Calculated properties

Within DFT-LDA, gamma-Sn3N4 (remark: doubtful: it includes the strain energy of another functional's geometry) is found to have a formation energy per atom of -0.13 eV atom⁻¹.
Within PET-OMat-S (machine-learned potential), CaCd2P2 (P-3m1) is found to have a mean atomic volume of 22.8 Å³/atom. As measured, it has a volume of 22.28 Å³/atom (diffraction).
Within GGA-PBEsol, orthorhombic CdTe5 (Pmna, No. 53) is found to have a mean atomic volume of 30.7 Å³/atom.
orthorhombic MgSn2O5 (Cmcm, No. 63) was studied in GGA-PBE, where its formation energy per atom equals -1.89 eV atom⁻¹.
Within r²SCAN, monoclinic TiSi2O6 (C2, No. 5) (under biaxial strain of -1% in the (100) plane) is found to have a wavenumber of the lowest-lying optical phonon at the Brillouin zone centre (negative if imaginary) of 90.74 1/cm, a mean electronic dielectric constant ε∞ of 2.800 and an isotropically averaged refractive index n(λ → ∞) of 1.673.
tetragonal NaSr2SiCl (P4mm, No. 99) was studied in DFT-LDA, where its density of electronic states g(E) within roughly 0.2 eV on either side of the Fermi level equals 0.302 states/eV per atom.
CuCoOSe (R3m) was studied in GGA-PBEsol, where its mean atomic volume equals 13.8 Å³/atom.
2H-Si0.5Ge0.5 was studied in GGA-PBE, where its bulk modulus B0 equals 71 GPa.